CuMg₂ [P4/mmm] / rSCAN / electronic density of states near the Fermi level (within about 0.2 eV) 0.364 states/eV per atom / average band velocity magnitude at EF 9.659 10⁵ m/s
NbPt [P2/m], +1.12% shear strain between [001] and [010] / GGA-PBEsol / electronic density of states near the Fermi level (within about 0.2 eV) 0.560 states/eV per atom / E_strain 0.617 meV per atom / shear stress 1.108 GPa
PtRh₂Mg₆ [P-3m1] / WC+SOC / electronic density of states near the Fermi level (within about 0.2 eV) 0.294 states/eV per atom
AlB2-type CrB₂, +3% biaxial strain in the (0001) plane / GGA-PBEsol / electronic density of states near the Fermi level (within about 0.2 eV) 0.842 states/eV per atom / average band velocity magnitude at EF 2.772 10⁵ m/s / spin polarisation near the Fermi level 35.96 % / largest atomic spin magnetic moment 0.283 Bohr magnetons / E_strain 16.65 meV per atom / direction-averaged in-plane stress σip (positive for tension) 14.39 GPa [lab value: CrB2 (P6/mmm): ordered moment = 0.5 μB (for Cr, in a cycloidal order, by neutron scattering, on a very thin sample)]
CuNi₄Nd [Cmmm], +1.5% biaxial strain in the (001) plane, other dimensions held / GGA-PBEsol (remark: doubtful: the run may have ended in a false, metastable or unconverged electronic or spin state) / electronic density of states near the Fermi level (within about 0.2 eV) 2.796 states/eV per atom / spin polarisation near the Fermi level 80.85 % / E_strain 14.38 meV per atom
CrB-type NbB, +2% uniaxial strain along [100] / rSCAN / electronic density of states near the Fermi level (within about 0.2 eV) 0.230 states/eV per atom / average band velocity magnitude at EF 5.988 10⁵ m/s
Cu₂AgI₄ [P-42m], +2% biaxial strain in the (110) plane / GGA-PBEsol / electronic density of states near the Fermi level (within about 0.2 eV) 0.748 states/eV per atom / E_strain 2.962 meV per atom / direction-averaged in-plane stress σip (positive for tension) 0.755 GPa
Cu3Au-type Cu₃Pt / WC / electronic density of states near the Fermi level (within about 0.2 eV) 0.497 states/eV per atom / average band velocity magnitude at EF 5.483 10⁵ m/s
La2Rh4FeBi3 [P-4m2] / GGA-PBEsol (remark: not the ground state) / electronic density of states near the Fermi level (within about 0.2 eV) 0.686 states/eV per atom / spin polarisation near the Fermi level -15.92 % / shear modulus (VRH average) 31.48 GPa / Hill-averaged Young's modulus 86.76 GPa / elastic modulus C11 155.7 GPa / elastic modulus C12 81.06 GPa
Sc₃O [P6₃22], +0.5% biaxial strain in the (0001) plane / rSCAN / electronic density of states near the Fermi level (within about 0.2 eV) 1.266 states/eV per atom
TaTi₂S₂Se₄ [P3m1], on the lattice of Ti2VS2Se4 / HSE06+D3(BJ) / electronic density of states near the Fermi level (within about 0.2 eV) 0.200 states/eV per atom
InY2Pd3 [P4/mmm] / r2SCAN+SOC (remark: doubtful: the k-mesh, or the interpolation on it, may be too coarse) / electronic density of states near the Fermi level (within about 0.2 eV) 0.500 states/eV per atom
Ga₂CoHf [Cmcm] / GAM / electronic density of states near the Fermi level (within about 0.2 eV) 0.468 states/eV per atom
YCrNi4 [F-43m] / r²SCAN / electronic density of states near the Fermi level (within about 0.2 eV) 0.776 states/eV per atom / spin polarisation near the Fermi level -34.73 %
NbS [P-6m2] / r²SCAN / electronic density of states near the Fermi level (within about 0.2 eV) 0.602 states/eV per atom / average band velocity magnitude at EF 5.764 10⁵ m/s
CoPtPdNi5 [P4/mmm] / PBEsol+SOC / electronic density of states near the Fermi level (within about 0.2 eV) 1.425 states/eV per atom / largest atomic spin magnetic moment 1.856 Bohr magnetons / maximum absolute m_orb over all atomic sites 0.088 Bohr magnetons
Pt₂Co₄Fe₂Mn [P3m1] / rVV10 / electronic density of states near the Fermi level (within about 0.2 eV) 1.327 states/eV per atom / spin polarisation near the Fermi level -37.82 % / largest atomic spin magnetic moment 2.647 Bohr magnetons
V₂NbTaC₃ [R3m] / HSE / electronic density of states near the Fermi level (within about 0.2 eV) 0.327 states/eV per atom
Sc2HfTiRu2Co2 [P4mm], +3.38% shear strain between [001] and [110] / MGGAC / electronic density of states near the Fermi level (within about 0.2 eV) 0.386 states/eV per atom / spin polarisation near the Fermi level 38.63 % / largest atomic spin magnetic moment 1.307 Bohr magnetons
Ni₂Ge [P6₃/mmc], -1.6% uniaxial strain along [11-20] / r²SCAN / electronic density of states near the Fermi level (within about 0.2 eV) 0.583 states/eV per atom / E_strain 1.357 meV per atom / σ (uniaxial, tension positive) -2.158 GPa
V5Ir [Cmmm], at 8 GPa / vdW-DF-C09 / electronic density of states near the Fermi level (within about 0.2 eV) 0.754 states/eV per atom
CdCa [Pnma] / r²SCAN / electronic density of states near the Fermi level (within about 0.2 eV) 0.772 states/eV per atom
CrB-type ScSi, at 2 GPa / vdW-DF / electronic density of states near the Fermi level (within about 0.2 eV) 0.537 states/eV per atom / average band velocity magnitude at EF 4.128 10⁵ m/s
IrCo₅ [P4/mmm], -0.5% biaxial strain in the (001) plane / OFR2 / electronic density of states near the Fermi level (within about 0.2 eV) 1.231 states/eV per atom / spin polarisation near the Fermi level -44.29 % / largest atomic spin magnetic moment 1.742 Bohr magnetons